DFT results

MoSeTe [P3m1]
functional: HSE06@PBE
calculated direct gap E_g,dir: 1.327 eV

Te5Se (100) [C2], 11.8 Å film
functional: DFT-PBEsol
calculated direct gap E_g,dir: 0.675 eV

BaSeS3 [P21/m]
functional: RPBE
calculated direct gap E_g,dir: 1.048 eV

Pb5Se3Te2 [C2/m]
functional: rSCAN
calculated direct gap E_g,dir: 0.718 eV

Mg3SSeTe [Imm2]
functional: hybrid DFT (HSE06)
calculated direct gap E_g,dir: 2.979 eV

HZO (010) [Pmmn], 5.3 Å film
functional: DFT (LDA)
calculated direct gap E_g,dir: 2.431 eV

RbScO2 [P63/mmc]
functional: DFT-PBE
calculated direct gap E_g,dir: 3.893 eV

alpha-cristobalite germania (001), 7.2 Å film
functional: HSE06@PBE
calculated direct gap E_g,dir: 3.816 eV
lab value: bulk GeO2 (rutile, P42/mnm): band gap = 4.68 eV (10 K, optical absorption)